Computed values

Formula; Symmetry; Case; Theory; Remark; Result; expt.
LaSbTe; P4/nmm; -; PBE; -; "lattice parameter a 4.421 Å; c 9.677 Å"; a = 4.399, c = 9.566 Å (single crystal, 273 K, single-crystal X-ray diffraction)
osbornite (TiN); -; C-on-N substitution, 1-in-16 replacement; PBEsol; -; "lattice parameter a 4.212 Å; average distance from the dopant site to its 6 nearest neighbors 2.091 Å; volumetric strain based on volume per atom 0.405 %"; -
Mg4CaSr; P63mc; Cd-on-Mg substitution (site 2 of 2), dopant: Cd, 4.17%; PBEsol; -; "lattice parameter a 6.303 Å; c 10.03 Å; average distance from the dopant site to its 6 nearest neighbors 3.061 Å; volumetric strain based on volume per atom -0.874 %"; -
VN; P63/mmc; Mn-on-vanadium substitution, 1-in-18 replacement; PBE; doubtful; "lattice parameter a 2.749 Å; c 5.276 Å; average distance from the dopant site to its 6 nearest neighbors 2.057 Å; volumetric strain based on volume per atom -0.533 %"; -
Pt2SSe2Te; P3m1; Br-on-S substitution, 1-in-4 replacement; PBE+D3(BJ); -; "lattice parameter a 3.817 Å; c 9.798 Å; average distance from the dopant site to its 3 nearest neighbors 2.705 Å; volumetric strain based on volume per atom 2.676 %"; -
K2NiF4-type PbBa2O4; -; F-on-O substitution (2-fold site), dopant: F, 12.5%; PBE; -; "lattice parameter a 4.401 Å; c 13.77 Å; ⟨dNN⟩ at the dopant site 2.538 Å; volumetric strain based on volume per atom 3.855 %"; -
TiSnPb2O6; R3m; In-on-Pb substitution (site 2 of 2), 1-in-6 replacement; r2SCAN; -; "lattice parameter a 5.688 Å; c 14.04 Å; average distance from the dopant site to its 3 nearest neighbors 2.268 Å; volumetric strain based on volume per atom 0.189 %"; -
RuTaN; P4/nmm; -; PBE; -; "lattice parameter a 3.021 Å; c 7.996 Å"; -
GaIn2Sb3; P3m1; Sn-on-Ga substitution, 1-in-4 replacement; r2SCAN; -; "lattice parameter a 4.594 Å; c 11.16 Å; average distance from the dopant site to its 4 nearest neighbors 2.895 Å; volumetric strain based on volume per atom 2.615 %"; -
FeB-type NiY; -; La-on-Y substitution, 1-in-16 replacement; r2SCAN; -; "lattice parameter a 7.193 Å; unit cell dimension b 4.092 Å; c 5.500 Å; average distance from the dopant site to its 7 nearest neighbors 2.951 Å; volumetric strain based on volume per atom 0.774 %"; -
ZrN; Immm; Hf-on-Zr substitution, doped with 12.5% hafnium and biaxially strained by +3% in the (110) plane; PBEsol; -; "lattice parameter a 3.152 Å; unit cell dimension b 3.315 Å; c 4.689 Å; average distance from the dopant site to its 6 nearest neighbors 2.277 Å; volumetric strain based on volume per atom -0.046 %"; -
AlCuCo; F-43m; -; PBEsol; -; "lattice parameter a 5.465 Å; mass density 6.082 g/cm^3; average nearest-neighbour interatomic distance 2.366 Å; minimum interatomic distance 2.366 Å"; -